Simulation summary

r²SCAN+rVV10 run on TlO in R-3m finished: formation enthalpy = -0.77 eV/atom
DFT (PBE) run on cubic rhenium(VI) oxide finished: formation enthalpy = -1.67 eV/atom [experiment: formation enthalpy = -605 kJ/mol (298 K)]
DFT (r2SCAN) run on CaGa2P2 in P63/mmc finished: formation enthalpy = -0.81 eV/atom
r²SCAN+rVV10 run on monoclinic Sr8Fe2Sb2S7 in C2/m, monoclinic finished: formation enthalpy = -1.90 eV/atom
DFT (r2SCAN) run on monoclinic ordered Rb0.5Li0.5F in C2/c, monoclinic finished: formation enthalpy = -3.02 eV/atom
r²SCAN+U run on tetragonal Rb2CaNiF6 in P4/mmm, tetragonal finished: formation enthalpy = -3.17 eV/atom
DFT (r2SCAN) run on orthorhombic RbSrPt4 in Cmmm, orthorhombic finished: formation enthalpy = -0.51 eV/atom
DFT (PBE) run on triclinic Pb2VO2F5 in P-1, triclinic finished: formation enthalpy = -2.41 eV/atom
r²SCAN+U run on triclinic FePO4 (iron(III) phosphate) in P1, triclinic finished: formation enthalpy = -2.16 eV/atom [experiment: FePO4 (heterosite, Pnma): formation enthalpy = -299.6 kcal/mol]
DFT (r2SCAN) run on tetragonal GdCuGa3 in I4mm, tetragonal finished: formation enthalpy = -0.54 eV/atom
DFT (r2SCAN) run on CsLu2BiO6 in C2/m finished: formation enthalpy = -2.46 eV/atom
r²SCAN+U run on tetragonal Tl2ScCrF6 in I4/mmm, tetragonal finished: formation enthalpy = -2.77 eV/atom
DFT (PBE) run on orthorhombic EuPtGa in Pnma, orthorhombic finished: formation enthalpy = -0.94 eV/atom
DFT (PBE) run on cubic triuranium silicide finished: formation enthalpy = -0.23 eV/atom [experiment: U3Si (I4/mcm): formation enthalpy = -100 kJ/mol (fluorine bomb calorimetry)]
DFT (r2SCAN) run on Cs2NaLuF6 in Fm-3m finished: formation enthalpy = -3.59 eV/atom
DFT (r2SCAN) run on Lu2Rh3Ge in R-3m finished: formation enthalpy = -0.95 eV/atom
r²SCAN+U run on Mo3O8 in Cmmm finished: formation enthalpy = -1.90 eV/atom
r²SCAN+U run on NiCoF6 in P21/c finished: formation enthalpy = -1.97 eV/atom
DFT (r2SCAN) run on tetragonal ZrCo4P2 in P42/mnm, tetragonal finished: formation enthalpy = -0.69 eV/atom
r²SCAN+rVV10 run on LiAg2SI in Fmm2 finished: formation enthalpy = -0.56 eV/atom
DFT (PBEsol) run on tetragonal BaPa2O6 in P4/mmm, tetragonal finished: formation enthalpy = -3.53 eV/atom
DFT (r2SCAN) run on orthorhombic Rb2CuFeS4 in Fddd, orthorhombic finished: formation enthalpy = -0.82 eV/atom
DFT (r2SCAN) run on monoclinic La2Ni2I in P2/m, monoclinic, spin-paired calculation finished: formation enthalpy = -0.73 eV/atom
hybrid DFT (HSE06) run on orthorhombic SrAuO2I in Cmcm, orthorhombic finished: formation enthalpy = -1.25 eV/atom